1. Bi4SeS3I4 (Pm, #6): LDA (remark: doubtful: the cell and its end members may not have kept one structure) energy of mixing from BiSI and BiSeI in the Pnma structure 1.677 meV/atom
2. Ta2W2GeSi7 (Imm2), neutral Si vacancy (site 3 of 7), 24-atom cell, from the pure elements: PET-OMat-S (machine-learned potential) formation energy 2.22 eV
3. BaTeS2 (P-421m), (100) surface, 3.6 Å film: HSE06@PBE ionization energy 4.86 eV
4. Mg3AsP (Cmme): PBE mean electron effective mass 0.29 m_e
5. cubic SrF2 (Fm-3m, #225): WC volume 16.1 Å³/atom; vs observed: volume 15.54 Å³/atom (diffraction)
6. Sc2LuN3 (P-3m1, #164): SCAN (remark: doubtful: it includes the strain energy of another functional's geometry) formation energy -2.14 eV/atom
7. MgCaC2N4(010) slab (C2/m, #12), thickness t = 5.2 Å: PBEsol mean distance to the nearest neighbour 1.474 Å, distance between the film's outermost nuclei 3.524 Å, shortest distance between two atoms 1.226 Å
8. wurtz-stannite CdLi2GeS4: PBE hole mass (harmonic mean over directions) 0.812 m_e
9. Nb2TiHfO8 (Cm, #8): r2SCAN (remark: doubtful) density of states within about 0.4 eV of the Fermi level 0.196 states/eV per atom
10. Al2Ga2InP5 (Cm, #8): PBE hole mass (harmonic mean over directions) 0.267 m_e
11. WTaN2 (P3m1, #156): PBEsol formation energy -0.51 eV/atom
12. InNi2Sb(100) slab (Pmn21, #31), thickness t = 7.7 Å: PBE density of states within about 0.2 eV of the Fermi level 0.578 states/eV per atom
13. HfSSe (P3m1, #156), Cl on the Se site (site 1 of 4), with 8.33% chlorine: PBE+D3(BJ) lattice constant a 3.649 Å, lattice constant c 23.70 Å, mean distance from the doped site to its 3 nearest neighbours 2.685 Å, change in volume per atom -0.698 %
14. ordered Cs0.5Rb0.5I (R-3m, #166), neutral Rb monovacancy, supercell size: 28 atoms: PBEsol0 (remark: doubtful) net spin moment of the cell 1 μB
15. ordered InP0.4As0.6 (Imm2, #44): GFN1-xTB (tight binding) transverse speed of sound in a polycrystal 1.866 km/s, elastic Debye temperature 207.5 K
16. ordered GaSe0.75S0.25 (P3m1, #156), neutral Se antisite on the S site, 32-atom cell, chemical potentials of the pure elements: LDA (remark: doubtful: it includes the strain energy of another functional's geometry) formation energy 0.27 eV
17. Cs2SiF6(110) slab (Fm-3m, #225), thickness t = 12.5 Å: PBE theoretical band gap 6.40 eV
18. Zr2SrBaO6(100) slab (I-42m, #121), thickness t = 5.9 Å: rigid-ion Morse (force field) surface energy 1.78 J/m2
19. Li4Na3AgS4 (P-43m): SevenNet-0 (machine-learned potential) shear modulus (Hill average) 12.03 GPa, Young's modulus (Hill average) 32.63 GPa, highest zone-centre vibration of the computed cell 302.9 cm⁻¹, energy of mixing from LiAgS and LiNaS in the F-43m structure -7.637 meV/atom
20. Ni3CoSi8 (Pmmm, #47), neutral Ni monovacancy (site 2 of 2), supercell size: 24 atoms: PBE density of states within about 0.4 eV of the Fermi level 0.252 states/eV per atom
21. zinc-blende BiGa(110) slab, thickness t = 6.7 Å: PET-OMAD-S (machine-learned potential) surface energy 0.36 J/m2
22. AlAuMn2(110) slab (Pmmm, #47), thickness t = 9.0 Å: PBEsol mean distance to the nearest neighbour 2.639 Å, distance between the film's outermost nuclei 6.888 Å, shortest distance between two atoms 2.594 Å
23. Ta3CN2(010) slab (Amm2, #38), thickness t = 18.3 Å: PBEsol surface energy 3.48 J/m2
24. InGaSbAs (R3m), (11-20) surface, 8.6 Å film: PBEsol mean distance to the nearest neighbour 2.544 Å, distance between the film's outermost nuclei 7.114 Å, shortest distance between two atoms 2.436 Å